Formula, Symmetry, Case, Method, Remark, Result, experiment
beta-MoGe2, I4/mmm, -1.2% uniaxial strain along [100], DFT-r2SCAN, -, DOS near E_F (about ±0.2 eV) 0.169 states/eV per atom; mean Fermi velocity ⟨v_F⟩ 4.194 10⁵ m/s; E_strain 2.162 meV atom⁻¹; uniaxial normal stress (compression negative) -3.666 GPa, -
Ba₃CaSe₄, Cmmm, on the lattice of Ba3CaTe4, DFT-HSE06, -, calculated minimum direct band gap 3.001 eV, -
Zr₄Mo₄Al₃Ga, Amm2, +1.2% biaxial strain in the (001) plane, DFT-r2SCAN, without LO-TO splitting, highest Γ-point phonon frequency 355 cm^-1, -
Pt₂CuAl, Cmmm, -, DFT-PBEsol, -, average volume per atom 13.7 Å^3/atom, -
AuAlSe2, P42/m, -, evGW@r2SCAN, -, calculated minimum direct band gap 5.020 eV, -
Co2HfGa, P4/mmm, -3% biaxial strain in the (001) plane, r2SCAN-L, -, "DOS near E_F (about ±0.2 eV) 0.499 states/eV per atom; mean Fermi velocity ⟨v_F⟩ 3.731 10⁵ m/s; E_strain 19.49 meV atom⁻¹; average in-plane normal stress (+ tensile, − compressive) -8.189 GPa", -
GaScAl₃N₅, P1, -, DFT-PBEsol, doubtful, harmonic mean of the directional hole effective masses 2.253 mₑ, -
Mg3Y2O6, R3m, -, DFT (LDA), doubtful: it includes the strain energy of another functional's geometry, E_form -3.29 eV per atom, -
rhombohedral perovskite potassium niobate, -, -2% biaxial strain in the (0001) plane, DFT-PBEsol, -, static relative permittivity 53.2, "unstrained KNbO3 (Amm2): static permittivity 1000 (single crystal, component paired with r42)"
CrB4, Immm, -0.8% biaxial strain in the (001) plane, DFT-r2SCAN, -, "DOS near E_F (about ±0.2 eV) 0.089 states/eV per atom; E_strain 1.966 meV atom⁻¹; average in-plane normal stress (+ tensile, − compressive) -5.524 GPa", -
Zr₂CSn, R3̄m, on the lattice of Ti2CSn, DFT-PBEsol, -, resistivity ρ at 300 K 12.3 μΩ·cm, -
sodium lutetium sulfide (NaLuS₂), R3̄m, +1.5% biaxial strain in the (0001) plane, DFT-r2SCAN, -, average volume per atom 22.0 Å^3/atom, "unstrained NaLuS2 (R-3m): volume 21.49 Å³/atom (293 K, diffraction)"
alpha-Zr, P63/mmc, +1.5% shear strain between [11-20] and [0001], DFT-r2SCAN, -, "DOS near E_F (about ±0.2 eV) 0.893 states/eV per atom; mean Fermi velocity ⟨v_F⟩ 3.385 10⁵ m/s; intraband plasma frequency ω_p (isotropic average) 4.036 eV; bulk resistivity × MFP, directional mean 14.46 10⁻¹⁶ Ω m²; E_strain 0.483 meV atom⁻¹; shear stress τ 0.454 GPa", -
BN, F-43m, +4.5% shear strain between [110] and [001], GFN1-xTB (tight binding), -, calculated band gap E_g 8.85 eV, "unstrained BN (zincblende, F-43m): band gap 6.4 eV (300 K, indirect)"
Sr₃MgO, Pm3̄m, -, DFT-r2SCAN, -, density 3.369 g cm⁻³; mean nearest-neighbour distance 2.873 Å; unit-cell parameter a 5.306 Å; ⟨d⟩ from the Sr site to its 2 NNs 2.653 Å, -
Al4NP3, Amm2, -, DFT (LDA), -, E_form -0.67 eV per atom, -
Ba₂Zn₂SnAs, P6̄m2, on the lattice of Ba2Au2SnAs, DFT-HSE06, -, calculated band gap E_g 0.00 eV, -
CdAl₄P₄Te, R3m, -, DFT (LDA), doubtful: it includes the strain energy of another functional's geometry, E_form -0.46 eV per atom, -
Au₃Al, R3̄m, -, DFT-HSE06, doubtful, mean Fermi velocity ⟨v_F⟩ 8.124 10⁵ m/s, -
BSi₂P, I4̄2d, at 8 GPa, DFT-PBEsol, -, lowest zone-center optical phonon frequency (negative if imaginary) 182.6 cm^-1, -
HgCdZn6Se8, P-42m, -, DFT-PBEsol, doubtful, ⟨ε_∞⟩ 8.247; directionally averaged lattice thermal conductivity κ_L at room temperature 3.718 W/mK; 300 K lattice thermal conductivity (LTC) transverse to the c axis 3.862 W/mK; c-axis lattice thermal conductivity at room temperature 3.430 W/mK; direction-averaged lattice contribution to the thermal conductivity at room temperature with every element isotopically pure 3.781 W/mK; directionally averaged long-wavelength refractive index 2.872, -
Zr3TaC2N2, R-3m, +1.5% biaxial strain in the (0001) plane, PET-OMat-S (machine-learned potential), -, "E_strain 7.491 meV atom⁻¹; average in-plane normal stress (+ tensile, − compressive) 6.527 GPa", -
LiZn2ScSe4, I-42m, on the lattice of LiZn2GaSe4, DFT-HSE06, without LO-TO splitting, highest Γ-point phonon frequency 389 cm^-1, -
AgAl₇, P4/mmm, -, vdW-DF, -, average volume per atom 17.4 Å^3/atom, -
Pb2Si2CGe3, Cm, -, PET-OMAD-S (machine-learned potential), -, "G_H 28.98 GPa; VRH Young's modulus 75.15 GPa; ω_max(Γ) of the simulation cell 681.6 cm^-1; Poisson's ratio (Voigt–Reuss–Hill average) 0.296; isotropic aggregate V_P 3.950 km s⁻¹; speed of sound (shear waves, polycrystal) 2.124 km s⁻¹", -
Nb₄MoWC₂N₄, Cm, -, PET-MAD-S 1.6 (machine-learned potential), -, G_H 182.4 GPa; VRH Young's modulus 444.7 GPa; ω_max(Γ) of the simulation cell 683.0 cm^-1; mixing enthalpy with respect to Amm2 Nb₂WCN₂ and Amm2 Nb₂MoCN₂ 1.191 meV atom⁻¹; Poisson's ratio (Voigt–Reuss–Hill average) 0.219; isotropic aggregate V_P 7.365 km s⁻¹, -
inverse Heusler Mn₂RuSn, -, "-1.5% biaxial strain in the (111) plane, other dimensions held", DFT-r2SCAN, -, magnetic moment per atom 2.00 Bohr magnetons per atom, -
Cu2CdI4, I-42m, -, GFN1-xTB (tight binding), -, incompressibility 20 GPa, -
InAl₅P₆, P3m1, -, LAK, doubtful: it includes the strain energy of another functional's geometry, E_form -0.68 eV per atom, -
NbRuAs, F-43m, -, DFT-PBEsol, -, lowest zone-center optical phonon frequency (negative if imaginary) 201.5 cm^-1; ⟨ε_∞⟩ 22.28; directionally averaged long-wavelength refractive index 4.720; extraordinary minus ordinary refractive index 0.000, -
PdAg₈, I4/mmm, -, GFN1-xTB (tight binding), -, average volume per atom 18.6 Å^3/atom, -
potassium hexafluorotantalate (KTaF₆), R3̄, on the lattice of TlTaF6, DFT-r2SCAN, -, lowest zone-center optical phonon frequency (negative if imaginary) 46.07 cm^-1; ⟨ε_∞⟩ 1.610; directionally averaged long-wavelength refractive index 1.269; extraordinary minus ordinary refractive index 0.000, -